DFT results

| crystal | symmetry | system | method | remark | result | experiment |
|---|---|---|---|---|---|---|
| Mg2PtAg | Pmmm | - | DFT-PBEsol | - | Poisson's ratio from the Hill-averaged bulk and shear moduli 0.378; v_L (polycrystal) 3.801 km s⁻¹; polycrystalline transverse sound velocity 1.681 km s⁻¹; θ_D from the mean sound velocity 221.9 K | - |
| CoPdPt2N | P4/mmm | - | HSE12s | doubtful: it relaxed to a cell whose proportions differ from the given one's by over 8% | mean atomic volume 13.5 Å3/atom | - |
| HfZrMoRh | P4mm | - | DFT-PBEsol | - | wavenumber of the lowest-lying optical phonon at the Brillouin zone centre (negative if imaginary) 96.92 cm^-1; ρ_ph(300 K) in the ab plane 24.26 μΩ-cm; phonon resistivity ρ_ph parallel to c at room temperature 27.83 μΩ-cm; electron-phonon coupling constant λ 0.506; electronic MFP λ_e (T = 300 K) 5.236 nm | - |
| AgBiOTe | P4/nmm | - | SevenNet-l3i5 (machine-learned potential) | - | E_form -0.59 eV/atom | - |
| MgCdSi2Sb4 | I-4 | - | HISS+SOC | - | computed band gap 1.32 eV | - |
| Al2BAs3 | I-4m2 | lattice parameters set to Al2BP3 values | DFT (LDA) | without LO-TO splitting | highest phonon wavenumber at q = 0 (without LO–TO splitting) 656 cm^-1 | - |
| Li2CaI4 | C2/m | - | DFT-PBEsol | - | effective mass of electrons 0.74 mₑ | - |
| Cs2K2ZnBi2 | R-3m | - | DD-r²SCANH | - | computed band gap 1.50 eV | - |
| CsCl-type RhIn | - | (110) biaxial strain, ε = +0.8% | DFT-r2SCAN | without LO-TO splitting | highest phonon wavenumber at q = 0 (without LO–TO splitting) 179 cm^-1 | - |
| Cu2ScInS3Te | P1 | - | vdW-DF3-opt2 | - | effective mass of electrons 0.25 mₑ | - |
| Ga2AlNP2 | P3m1 | (0001) biaxial strain, ε = +2% | DFT-r2SCAN | - | unit-cell parameter a 3.725 angstrom; c-axis length 8.824 angstrom; density 3.796 g/cm^3; average nearest-neighbor distance 2.153 angstrom; shortest P nearest-neighbour distance 2.310 angstrom; maximum distance from P to its first-shell neighbors 2.338 angstrom | - |
| IrAgZn4Si2 | P-6m2 | - | DFT (LDA) | - | E_form -0.04 eV/atom | - |
| KY2F7 | Cmmm | - | r²SCAN+D3(BJ)-ATM | doubtful: it includes the strain energy of another functional's geometry | E_form -4.20 eV/atom | - |
| Ni3In | Pm-3m | +2% uniaxial strain along [110], other dimensions held | DFT-r2SCAN | - | average nearest-neighbor distance 2.615 angstrom; shortest Ni nearest-neighbour distance 2.615 angstrom; maximum distance from Ni to its first-shell neighbors 2.668 angstrom | - |
| Al3BN4 | R3m | - | DFT-HSE06 | - | mean atomic volume 9.3 Å3/atom | - |
| K2RuZnC6N6 | Fm-3m | - | DFT-r2SCAN | - | reciprocal of the direction-averaged inverse hole effective mass 1.830 mₑ | - |
| InAl3N2As2 | P3m1 | - | DFT-HSE06 | without LO-TO splitting | highest phonon wavenumber at q = 0 (without LO–TO splitting) 702 cm^-1 | - |
| AgSrAs | P4/nmm | - | DFT-HSE06 | - | unit-cell parameter a 4.468 angstrom; c-axis length 7.411 angstrom; density 6.071 g/cm^3; average nearest-neighbor distance 2.970 angstrom; average nearest-neighbor distance around Ag (CN = 4) 2.844 angstrom | - |
| Ti3C | Cmcm | - | DFT-r2SCAN | - | E_form -0.43 eV/atom | - |
| Pb4ZnS3Se2 | I4mm | - | DFT-PBEsol | - | computed band gap 0.21 eV | - |
| wurtzite ZnTe | P63mc | under uniaxial strain of +0.75% in the [11-20] direction | DFT-HSE06 | - | computed band gap 2.22 eV | ZnTe (P63mc): band gap = 2.3 eV (nanostructure, micro-photoluminescence of single nanowires at room temperature) |
| PtCu3 | P63/mmc | - | DFT-HSE06 | doubtful: it includes the strain energy of another functional's geometry | energy relative to the Pm-3m phase 23.07 meV per atom | - |
| SrAg2PbCl6 | R-3 | under 3 GPa | DFT-PBEsol | - | wavenumber of the lowest-lying optical phonon at the Brillouin zone centre (negative if imaginary) 33.43 cm^-1; average high-frequency dielectric constant 4.178; zero-frequency electronic refractive index (directional average) 2.044; extraordinary minus ordinary refractive index 0.083 | - |
| Y3ScO6 | R-3 | under uniaxial strain of +1% in the [11-20] direction | DFT-PBEsol | - | ΔE vs. the undeformed cell 0.804 meV per atom; uniaxial stress (tension positive) 1.862 GPa | - |
| La3Ga2 | I4/mmm | (001) biaxial strain, ε = -3% | DFT-PBEsol | - | wavenumber of the lowest-lying optical phonon at the Brillouin zone centre (negative if imaginary) 50.54 cm^-1 | - |
| LiFeF6 | R-3 | on the lattice of LiOsF6 | DFT-r2SCAN | - | wavenumber of the lowest-lying optical phonon at the Brillouin zone centre (negative if imaginary) 75.08 cm^-1 | - |
| NiAs-type RhBi | P63/mmc | - | DFT-PBEsol | - | D(E) averaged from about 0.2 eV below to about 0.2 eV above E_F 0.606 states/eV per atom; Fermi velocity averaged over the Fermi surface 6.443 10⁵ m/s | - |
| BaInAs | P3m1 | - | PET-MAD-S 1.6 (machine-learned potential) | - | E_form -0.90 eV/atom | - |
| TaNbCN | Pmm2 | - | DFT (LDA) | - | mean atomic volume 10.7 Å3/atom | - |
| ScZr4Cu | P4/mmm | - | rVV10 | - | E_form -0.05 eV/atom | - |
| Ca2LaTaO6 | R-3 | lattice parameters set to Sr2LaTaO6 values | DFT-PBEsol | without LO-TO splitting | highest phonon wavenumber at q = 0 (without LO–TO splitting) 712 cm^-1 | - |
| FeCo2Al4 | I4/mmm | - | MACE-MPA-0 (machine-learned potential) | without LO-TO splitting | highest phonon wavenumber at q = 0 (without LO–TO splitting) 385 cm^-1 | - |